Computed values

## AgBTe2 in No. 122
r2SCAN results
E_form: 0.1 eV per atom

## Mn3WO6 in R-3
r2SCAN results
atomic volume: 12 Å³/atom
measured: volume 11.96 Å³/atom (diffraction)